DFT results

[DFT (LDA)] lithium palladium iodide (Li2PdI6) (space group P-31m, no. 162), ultrathin sheet, N = 2 layers: calculated electronic band gap = 0.80 eV
[DFT-PBEsol] Mg-Sc-Pd compound MgSc3Pd2 (space group P4/mmm, no. 123): calculated electronic band gap = 0.00 eV
[HISS] Pt2Pd2Ni5 (space group C2/m), (100) surface, 20.8 Å film: calculated electronic band gap = 0.00 eV
[HSEsol+SOC] Ta-Ru compound Ta5Ru (space group P4/mmm, no. 123), (110) surface, film 6.8 angstroms in thickness: calculated electronic band gap = 0.00 eV
[DFT-r2SCAN] (11-20) KInSbH surface (space group R3m, no. 160), film 9.1 angstroms in thickness: calculated electronic band gap = 1.41 eV
[HISS+SOC] Zn3SSe2 (space group I-4m2, no. 119): calculated electronic band gap = 2.89 eV
[WC] MgPt2Ga2 (space group Pmmn): calculated electronic band gap = 0.00 eV
[DFT-r2SCAN] neptunium sulfide (NpS2) (space group P4/nmm, no. 129): calculated electronic band gap = 0.00 eV
[rev-vdW-DF2] Ru-Cu-Al compound RuCuAl4 (space group P4/nbm, no. 125): calculated electronic band gap = 0.00 eV
[DFT-HSE06] Pt-Au compound PtAu3 (space group Pmmm, no. 47), (110) surface, film 9.3 angstroms in thickness: calculated electronic band gap = 0.00 eV
[DFT-HSE06] Mg2Cd3S3Te2 (space group R3m), (11-20) surface, 8.5 Å film: calculated electronic band gap = 2.42 eV
[HISS] SrCuSF (space group P4/nmm), (100) surface, 17.5 Å film: calculated electronic band gap = 3.04 eV; vs experiment: bulk SrCuSF (P4/nmm): band gap = 3.1 eV
[DFT-r2SCAN] (001) trirutile WV2O6 surface, film 4.3 angstroms in thickness: calculated electronic band gap = 0.00 eV
[DFT-HSE06] magnesium zirconium antimonide (MgZrSb), (100)-cut slab, film thickness ~11 Å, plane indexed on the ordered lattice, Zn replacing the outermost Mg atoms: calculated electronic band gap = 0.00 eV
[HISS] Sr-Ni-Cu compound Sr2NiCu (space group R3m, no. 160), (11-20) surface, film 8.3 angstroms in thickness: calculated electronic band gap = 0.00 eV
[DFT-PBEsol] Ba-Cd-Au compound Ba3Cd4Au4 (space group Immm, no. 71): calculated electronic band gap = 0.00 eV
[HSE12s] Ta-Nb-V compound Ta3NbV (space group C2/m, no. 12), (100) surface, film 19.8 angstroms in thickness: calculated electronic band gap = 0.00 eV
[DFT-r2SCAN] lanthanum silver aluminum germanide (LaAgAl4Ge2) (space group R-3m, no. 166): calculated electronic band gap = 0.00 eV
[SCAN+rVV10] Nb-Cu-Pt compound Nb16CuPt (space group Cmmm, no. 65): calculated electronic band gap = 0.00 eV
[r2SCAN+SOC] BaCuGe3 (space group I4mm), (100) surface, 6.8 Å film: calculated electronic band gap = 0.00 eV
[DFT-HSE06] (100) Ag3AsSe4 surface (space group Pmn21, no. 31), film 11.9 angstroms in thickness: calculated electronic band gap = 1.47 eV
[SCAN] ordered Sn0.5Si0.5 (space group P63/mmc, no. 194): calculated electronic band gap = 0.46 eV
[HSE12s] Se, (001) film, about 11 Å thick, with Te for the outermost Se: calculated electronic band gap = 0.00 eV
[DFT-HSE06] (110) ordered Ta0.2Nb0.8Ru surface (space group P4/m, no. 83), film 10.1 angstroms in thickness: calculated electronic band gap = 0.00 eV
[DFT-HSE06] (110) B2 CaPd surface, film 14.7 angstroms in thickness: calculated electronic band gap = 0.00 eV
[DFT-r2SCAN] Ba-Ir compound BaIr2 (space group P4332, no. 212), (001) surface, film 5.0 angstroms in thickness: calculated electronic band gap = 0.00 eV
[DFT (LDA)] Sc-Fe-Ag compound Sc2FeAg (space group P4/mmm, no. 123), (110) surface, film 8.8 angstroms in thickness (remark: doubtful): calculated electronic band gap = 0.00 eV
[DFT-HSE06] La-Pt-Mg-In compound La4Pt4MgIn (space group P4/m, no. 83): calculated electronic band gap = 0.00 eV
[r2SCAN+SOC] silver aluminum telluride (Ag2AlTe3) (space group Cc, no. 9), (010) surface, film 6.6 angstroms in thickness: calculated electronic band gap = 0.00 eV
[DFT-r2SCAN] silver zinc vanadium oxide (AgZnVO4) (space group I-4, no. 82), (100) surface, film 7.6 angstroms in thickness: calculated electronic band gap = 2.48 eV
[HSEsol] ScTiIr, (001) film, about 8 Å thick (on the ordered crystal's own axes), with Y for the outermost Sc: calculated electronic band gap = 0.00 eV
[AK13] MgZnGa2Al2O8 (space group Imm2): calculated electronic band gap = 4.87 eV